Computed values

* ordered MoReS0.5Se3.5 (P3m1, trigonal): r²SCAN+D3(BJ) volume per atom 20.0 Å³ per atom
* GaSnN2 (R-3m), at 7.5 GPa: GGA-PBE near-Fermi-level density of states (DOS, window half-width ≈ 0.2 eV) 0.221 states/eV per atom, average Fermi velocity 8.475 10⁵ m/s
* β-manganese(II) pyrovanadate, +1% biaxial strain in the (100) plane: B3LYP maximum site-projected spin moment 4.433 μ_B [expt.: unstrained Mn2V2O7 (alpha, triclinic, P-1): ordered moment = 5.19 μB (single crystal, for Mn, 4 K, single-crystal neutron diffraction refinement)]
* BaSnCl4 (R-3m, rhombohedral): GLLB-SC (remark: doubtful) average electron effective mass 0.92 mₑ
* MgHgS2 (P-4m2), on the lattice of CdHgS2: PET-OMat-S (machine-learned potential) Hill-averaged shear modulus GH 18.51 GPa, E_VRH 48.02 GPa, elastic constant C11 69.57 GPa, elastic constant C12 17.84 GPa, elastic constant C13 31.80 GPa, elastic constant C33 53.42 GPa
* Ba3Sn2 (P43212, tetragonal), -0.5% uniaxial strain along [001]: HSE06@PBE calculated smallest direct gap 1.000 eV
* SbTaF8 (Cmmm, orthorhombic): PBE+D3(BJ) calculated smallest direct gap 2.475 eV
* AgCu2Sb (F-43m, cubic): DFT-LDA calculated energy band gap 0.00 eV
* Tl2SnTe3 (C2/m, monoclinic): DFT-LDA (remark: doubtful: it includes the strain energy of another functional's geometry) formation energy per atom -0.11 eV atom⁻¹
* FeCoPtNi (Pmm2, orthorhombic), -0.8% uniaxial strain along [010]: GGA-PBEsol magnetic moment 1.36 μB per atom [expt.: unstrained FeCoPtNi (alloy, Fm-3m): saturation moment per atom = 1.452 μB (50 K, isothermal magnetization)]
* CoWP (Pnma), +1% uniaxial strain along [010]: GGA-PBEsol longest center-to-vertex distance in the Co coordination polyhedron 2.320 Å, average strain perpendicular to the loading direction -0.313 %
* YNi2Si2 (I4/mmm, tetragonal), +1.5% biaxial strain in the (001) plane: GGA-PBEsol a-axis length 3.984 Å, c 9.325 Å, density 5.890 g/cm^3, average nearest-neighbor distance 2.444 Å, min. Si–1NN distance 2.289 Å, longest center-to-vertex distance in the Si coordination polyhedron 2.408 Å [expt.: unstrained YNi2Si2 (I4/mmm): a = 3.955, c = 9.568 Å (powder, X-ray diffraction)]
* ThWB4 (Cmmm, orthorhombic): GGA-PBEsol near-Fermi-level density of states (DOS, window half-width ≈ 0.4 eV) 0.304 states/eV per atom, Hill-averaged shear modulus GH 206.6 GPa, E_VRH 483.6 GPa, ν_VRH 0.171, longitudinal sound speed in the polycrystalline material 6.751 km/s, aggregate shear-wave velocity VS 4.255 km/s
* Ta4Ge3C (P-43m, cubic): GGA-PBEsol near-Fermi-level density of states (DOS, window half-width ≈ 0.2 eV) 0.548 states/eV per atom
* LaLuSc2O6 (P-3m1, trigonal): GGA-PBEsol average electron effective mass 0.93 mₑ
* monazite-type BiPO4 (P21/c): SevenNet-0 (machine-learned potential) formation energy per atom -1.98 eV atom⁻¹ [expt.: formation enthalpy = -1173 kJ/mol (monoclinic)]
* 2H-carborundum, started as wurtzite: GGA-PBEsol (remark: doubtful: it includes the strain energy of another functional's geometry) ΔE (vs. P3m1 phase) 2.98 meV/atom
* ordered Sc0.5Ga0.5N (R-3m, rhombohedral), -1.5% uniaxial strain along [0001]: MACE-MPA-0 (machine-learned potential) strain energy per atom 2.662 meV/atom, uniaxial stress (tension positive) -5.407 GPa
* Ti3NbN4 (Cmmm, orthorhombic): PET-OMAD-S (machine-learned potential) volume per atom 9.6 Å³ per atom
* In2Sb2S3Te2Se, sheet: GGA-PBE (remark: doubtful) electron affinity χ 4.02 eV
* gadolinium oxide bromide (P4/nmm, tetragonal), -2% biaxial strain in the (001) plane: PBE+D3(BJ) (remark: without LO-TO splitting) highest-frequency Γ mode without LO–TO splitting 525 cm^-1
* ordered In0.75Al0.25Sb0.5As0.5 (C2, monoclinic), -1.6% biaxial strain in the (100) plane: GGA-PBEsol calculated smallest direct gap 0.154 eV
* GeSiN2O (Cm, monoclinic), -1% biaxial strain in the (001) plane: HSE06@PBE calculated smallest direct gap 5.285 eV
* MoSSe (P-6m2, hexagonal), -0.75% biaxial strain in the (0001) plane: SevenNet-0+D3(BJ) (machine-learned potential) strain energy per atom 1.584 meV/atom, average in-plane stress (tensile positive) -1.833 GPa
* CaOsO2Se (P4/mmm, tetragonal), at 6 GPa: GGA-PBE (remark: doubtful) near-Fermi-level density of states (DOS, window half-width ≈ 0.2 eV) 0.435 states/eV per atom
* Si3Ge2Sn (Imm2, orthorhombic): GGA-PBEsol Debye temperature from elastic constants 388.2 K
* Ag2FeAs2O7 (Imma, orthorhombic): PBE+U a-axis length 8.612 Å, cell parameter along the b axis 14.86 Å, c 6.128 Å
* ZrSiC2 (P63mc, hexagonal), +0.75% biaxial strain in the (0001) plane: GGA-PBE directionally averaged hole effective mass (harmonic mean) 0.804 mₑ, strain energy per atom 1.419 meV/atom, average in-plane stress (tensile positive) 2.257 GPa
* Sn4As (I4/mmm): GGA-PBE formation energy per atom 0.09 eV atom⁻¹
* CrNbS4 (P-6m2): DFT-LDA (remark: doubtful) volume per atom 16.5 Å³ per atom
* Li2NbBiO6 (R-3, rhombohedral), -3% biaxial strain in the (11-20) plane, other dimensions held: PET-MAD-S 1.6 (machine-learned potential) strain energy per atom 23.21 meV/atom, average in-plane stress (tensile positive) -11.89 GPa
* BeZnSe2 (R3m, rhombohedral): MACE-MPA-0+D3(BJ) (machine-learned potential) formation energy per atom -0.69 eV atom⁻¹